Computed values

Ba2CdPoO6 (Fm-3m), I at the Po position (I(Po)), sublattice concentration 1/4 / DFT-PBEsol / computed largest gap near EF: 0.899 eV / computed HOMO-LUMO energy gap ΔEHL: 0.000 eV
CuGa3As2Se2 (P-4m2), Co at the Cu position (Co(Cu)), sublattice concentration 1/4 / DFT-HSE06 (remark: doubtful: the moment doesn't fit the electron count, so bands are partly filled on this k-mesh) / computed largest gap near EF: 0.986 eV / computed HOMO-LUMO energy gap ΔEHL: 0.000 eV / M_tot per cell: 2.75 Bohr magnetons / largest atomic spin magnetic moment: 2.359 Bohr magnetons
SnGeSi4N8 (Pm) / DFT-PBEsol / computed largest gap near EF: 2.734 eV / computed HOMO-LUMO energy gap ΔEHL: 2.734 eV
ScGaN2 (R-3m), neutral Ga-on-Sc antisite defect (Ga(Sc)), supercell size: 28 atoms / DFT-r2SCAN / computed largest gap near EF: 2.158 eV / computed HOMO-LUMO energy gap ΔEHL: 2.158 eV
Tl2InBiBr6 (R3), I at the Br position (I(Br)) (site 2 of 2), sublattice concentration 1/18 / DFT-PBEsol / computed largest gap near EF: 1.285 eV / computed HOMO-LUMO energy gap ΔEHL: 1.285 eV
Cd3HgSe2Te2 (Amm2) / DFT-HSE06 / computed largest gap near EF: 0.842 eV / computed HOMO-LUMO energy gap ΔEHL: 0.842 eV
wurtz-kesterite Li2ZnGeSe4, Br at the Se position (Br(Se)) (site 3 of 4), sublattice concentration 1/16 / DFT-HSE06 / computed largest gap near EF: 1.175 eV / computed HOMO-LUMO energy gap ΔEHL: 1.083 eV / M_tot per cell: 1 Bohr magnetons / largest atomic spin magnetic moment: 0.243 Bohr magnetons [observed: undoped Li2ZnGeSe4 (monoclinic, Pc): band gap 2.5 eV (approximate value)]
β-MgMoO4 / AK13 / computed largest gap near EF: 3.991 eV / computed HOMO-LUMO energy gap ΔEHL: 3.991 eV [observed: band gap 4.97 eV (single crystal, optical absorption edge)]
wolframite-type NiMoO4 (P2/c), Te substituting for Mo, 1 in 4 / DFT-HSE06 (remark: not the ground state) / computed largest gap near EF: 2.805 eV / computed HOMO-LUMO energy gap ΔEHL: 2.805 eV / M_tot per cell: 8 Bohr magnetons / largest atomic spin magnetic moment: 1.741 Bohr magnetons [observed: undoped NiMoO4 (P2/c): band gap 1.7 eV (polycrystal, 295 K, optical reflectance edge)]
Pb5S2Se2Te (Cm), Sn at the Pb position (Sn(Pb)) (next to 3 S and 3 Se), sublattice concentration 1/15 / vdW-DF2 (remark: doubtful: the cells may differ in a second way, such as a distortion that only some of them made, so their differences needn't come from the stated change) / computed largest gap near EF: 0.635 eV / computed HOMO-LUMO energy gap ΔEHL: 0.635 eV
Mg2ZrTiN4 (P2/m), Ta substituting for Zr, 1 in 4 / DFT-HSE06 / computed largest gap near EF: 1.397 eV / computed HOMO-LUMO energy gap ΔEHL: 0.000 eV
CsLiHgSe2 (C2/m), neutral vacancy on the Se sublattice (V(Se)), supercell size: 30 atoms / DFT-HSE06 / computed largest gap near EF: 2.523 eV / computed HOMO-LUMO energy gap ΔEHL: 2.523 eV
Ba3Zr2TiO9 (P-3m1), Gd at the Ba position (Gd(Ba)) (site 2 of 2), sublattice concentration 1/9 / RS-DDH (remark: doubtful: the result may have an error that comes from the set-up or the analysis) / computed largest gap near EF: 4.189 eV
ZnMoF6, Nb at the Mo position (Nb(Mo)) in a sheet, sublattice concentration 1/4 / DFT-r2SCAN / computed largest gap near EF: 2.426 eV / computed HOMO-LUMO energy gap ΔEHL: 0.000 eV
Sr3NiPbO6 (R-3c), S at the O position (S(O)), sublattice concentration 1/24 / DFT-HSE06 / computed largest gap near EF: 1.974 eV / computed HOMO-LUMO energy gap ΔEHL: 1.974 eV / M_tot per cell: 8 Bohr magnetons / largest atomic spin magnetic moment: 1.705 Bohr magnetons
La2Pd2O5 (P4_2/m), Ag at the Pd position (Ag(Pd)), sublattice concentration 1/8 / DFT-PBEsol (remark: doubtful) / computed largest gap near EF: 0.547 eV
CaBiO3 (R3) / DFT-PBEsol / computed largest gap near EF: 1.802 eV / computed HOMO-LUMO energy gap ΔEHL: 1.802 eV
monoclinic ZrO2 (P2_1/c), Ru at the Zr position (Ru(Zr)), with 12.5% ruthenium / BLYP (remark: doubtful) / computed largest gap near EF: 1.217 eV [observed: undoped ZrO2 (P21/c): band gap 5.5 eV]
GeO, 2D sheet / DFT (LDA) / computed largest gap near EF: 2.784 eV / computed HOMO-LUMO energy gap ΔEHL: 2.784 eV
rutile NiF2 / DFT-HSE06 / computed largest gap near EF: 5.967 eV / computed HOMO-LUMO energy gap ΔEHL: 5.967 eV / largest atomic spin magnetic moment: 1.798 Bohr magnetons [observed: band gap 9.0 eV, ordered moment 2 μB (rutile, for Ni)]
K5AuO2Te (P4/mmm), neutral vacancy on the Te sublattice (V(Te)), supercell size: 36 atoms / DFT-HSE06 / computed largest gap near EF: 1.830 eV / computed HOMO-LUMO energy gap ΔEHL: 0.212 eV
PH4I (P4/nmm) / HSE06+D3(BJ) / computed largest gap near EF: 4.830 eV / computed HOMO-LUMO energy gap ΔEHL: 4.830 eV
LiYW2O8 (P2/c) / PBE0 / computed largest gap near EF: 5.855 eV / computed HOMO-LUMO energy gap ΔEHL: 5.855 eV
LiLa2FeO6 (R-3), Cr at the Fe position (Cr(Fe)), sublattice concentration 1/4 / PBE0-1/3 (remark: not the ground state) / computed largest gap near EF: 3.824 eV / computed HOMO-LUMO energy gap ΔEHL: 3.824 eV / M_tot per cell: 10 Bohr magnetons / largest atomic spin magnetic moment: 2.852 Bohr magnetons
Ga5As4Sb (I-4), neutral Sb interstitial (Sb(i)), supercell size: 40 atoms / DFT-r2SCAN / computed largest gap near EF: 0.382 eV / computed HOMO-LUMO energy gap ΔEHL: 0.000 eV
FrTl3I4 (Cmmm), Zn at the Tl position (Zn(Tl)) (site 1 of 2), sublattice concentration 1/12 / DFT-PBEsol / computed largest gap near EF: 1.513 eV / computed HOMO-LUMO energy gap ΔEHL: 0.163 eV
YBiO2I2, Te at the I position (Te(I)) (next to 1 Bi, 4 I, 4 O and 4 Y) in a sheet, sublattice concentration 1/8 / DFT-r2SCAN (remark: doubtful) / computed largest gap near EF: 1.944 eV
CaZrN2 (R-3m), neutral vacancy on the N sublattice (V(N)), supercell size: 28 atoms / DFT-HSE06 / computed largest gap near EF: 1.335 eV / computed HOMO-LUMO energy gap ΔEHL: 0.000 eV
Zn3SSeTe (C2), Ga at the Zn position (Ga(Zn)) (next to 2 S and 2 Se), sublattice concentration 1/15 / DFT-PBEsol (remark: doubtful: it relaxed to a cell whose proportions differ from the given one's by over 8%) / computed largest gap near EF: 0.647 eV / computed HOMO-LUMO energy gap ΔEHL: 0.000 eV
AlBr4 (P-1), Cl at the Br position (Cl(Br)) (site 2 of 4), with 4.17% chlorine / r2SCAN+D3(BJ) / computed largest gap near EF: 2.516 eV / computed HOMO-LUMO energy gap ΔEHL: 2.516 eV
MgC2 (P4_2/mnm), Au at the Mg position (Au(Mg)), with 6.25% gold / BEEF-vdW / computed largest gap near EF: 1.150 eV / computed HOMO-LUMO energy gap ΔEHL: 0.307 eV
CuBC4N4 (P-43m), Ni at the C position (Ni(C)), sublattice concentration 1/16 / DFT-r2SCAN / computed largest gap near EF: 1.231 eV / computed HOMO-LUMO energy gap ΔEHL: 1.231 eV